Formula & Space group & System & Method & Remark & Result & experiment \\
\hline
tetragonal Co2Pd3Zn4 & I4/mmm & - & DFT-r2SCAN & - & cell volume per atom 13 Å3/atom & - \\
monoclinic As4Co3CrZr4 & Pm & - & DFT-PBEsol & - & largest local moment 1.65 μ_B; net magnetization 0.00 T; Fermi-level spin polarization magnitude 0.00 %; ferromagnetic stabilization energy relative to the lowest competing magnetic order -7 meV per magnetic atom & - \\
orthorhombic As4BaCo2Nb2 & Imma & - & DFT-r2SCAN & - & cell volume per atom 21 Å3/atom & - \\
monoclinic nickel metavanadate & P21/c & transition: Néel & HSE06 fit to orders & - & mean-field T_N from exchange constants fitted to magnetic orderings in HSE06 16 K; θCW (HSE06, fit to magnetic configurations) -7 K; magnon bandwidth from HSE06 energy mapping 5 meV; magnon velocity from HSE06 energy mapping 2.3 km s⁻¹ & NiV2O6 (P-1): Curie-Weiss temperature = 6.8 K (for Ni, from a Curie–Weiss fit, on a polycrystal) \\
SrNi4BeSi3 & Cmcm & - & DFT-r2SCAN & - & G-modulus 57 GPa; Young modulus 151 GPa & - \\
cubic H3MgNi & Pm-3m & - & DFT-r2SCAN & - & mass per unit volume 3.92 g/cc; E_hull (compound itself excluded from the hull) 34 meV atom⁻¹; atomisation energy per atom 2.86 eV atom⁻¹; DOS at the Fermi level 0.12 per eV per atom & - \\
monoclinic CrHf3N5 & P21/m & - & DFT-r2SCAN & - & ΔHf -1.6 eV atom⁻¹ & - \\
trigonal Nb2O9V4 & P-3c1 & - & DFT-r2SCAN & - & E_hull (compound itself excluded from the hull) 18 meV atom⁻¹ & - \\
Cu2MnTiO6 & P1 & - & r2SCAN+U & - & mass per unit volume 5.50 g/cc & - \\
NiPd3Si4 & P21/m & - & DFT-r2SCAN & - & net magnetic moment μ 0.0 μB/atom & - \\
rhombohedral B2Fe2OsY & R-3m & - & DFT-r2SCAN & - & ΔHf -0.3 eV atom⁻¹ & - \\
triclinic Be3P4Sb2 & P-1 & - & r2SCAN+rVV10 & - & ΔHf -0.2 eV atom⁻¹ & - \\
monoclinic BaBi2Si & P21 & - & DFT-r2SCAN & - & cell volume per atom 35 Å3/atom & - \\
rhombohedral MgO6Sn2V & R-3 & - & r2SCAN+U & - & largest local moment 2.23 μ_B; net magnetization 0.00 T; ferromagnetic stabilization energy relative to the lowest competing magnetic order -110 meV per magnetic atom & - \\
monoclinic FeMnO3 & Cc & - & r2SCAN+U & - & maximal altermagnetic spin-splitting energy 0.21 eV; average altermagnetic spin splitting 0.058 eV; energy by which the lowest altermagnetic ordering is favored over its best non-AM competitor 11.3 meV per magnetic atom & - \\
rhombohedral AlFe3HfNb & R3m & - & DFT-PBEsol & the magnetic order is undecided & net magnetic moment μ 0.0 μB/atom & - \\
trigonal Ag4Bi2Mg & P-3 & - & r2SCAN+rVV10 & - & computed energy gap 0.0 eV & - \\
Na2Se2O7 & Fdd2 & - & DFT-HSE06 & - & computed minimum direct band gap 5.50 eV; mass per unit volume 3.20 g/cc; E_hull (compound itself excluded from the hull) -3 meV atom⁻¹ & - \\
monoclinic FeMnSe3Sn & Pm & - & r2SCAN+rVV10 & - & mass per unit volume 5.60 g/cc; E_hull (compound itself excluded from the hull) 73 meV atom⁻¹; atomisation energy per atom 3.85 eV atom⁻¹; DOS at the Fermi level 0.31 per eV per atom & - \\
triclinic AsCd3Cr8InS12Se3 & P1 & - & DFT-HSE06 & - & computed energy gap 1.4 eV & - \\
orthorhombic TiU(100) slab & Pmma & - & DFT-PBEsol & - & work function 4.0 eV & - \\
tetragonal BaZn4 & I4/mmm & spin polarisation off & DFT-r2SCAN & - & cell volume per atom 22 Å3/atom & - \\
monoclinic F7GaHf & P21/c & - & DFT-r2SCAN & - & net magnetic moment μ 0.0 μB/atom & - \\
tetragonal Co4Ge5 & P-4c2 & - & DFT-r2SCAN & - & net magnetic moment μ 0.0 μB/atom & - \\
orthorhombic B12H10Mg(001) slab & Imma & - & DFT-r2SCAN & - & surface energy per unit area 0.5 J/m^2 & - \\
Mn2Sc2S5 & C2/m & - & r2SCAN+rVV10 & - & largest local moment 4.24 μ_B; net magnetization 0.00 T; ferromagnetic stabilization energy relative to the lowest competing magnetic order -70.3 meV per magnetic atom & - \\
AgOF & P-1 & (110) surface & DFT-r2SCAN & - & surface energy per unit area 0.3 J/m^2 & - \\
tetragonal OSnSr & P4/nmm & - & DFT-r2SCAN & - & cell volume per atom 27 Å3/atom & - \\
monoclinic IrMoNiSi2 & Pm & - & DFT-r2SCAN & - & cell volume per atom 13 Å3/atom & - \\
hexagonal Al2C & P63/mmc & spin polarisation off & DFT-r2SCAN & - & mass per unit volume 2.78 g/cc; atomisation energy per atom 5.00 eV atom⁻¹ & - \\
orthorhombic Cu4O4Ta & C2221 & - & DFT-r2SCAN & - & cell volume per atom 13 Å3/atom & - \\
trigonal AlGeO3 & P-31m & - & AFQMC on cohesion (with the RPA's size correction) & - & atomisation energy per atom calculated with AFQMC 5.69 eV atom⁻¹; ratio of the correlation contribution to the total cohesive energy 35 % & - \\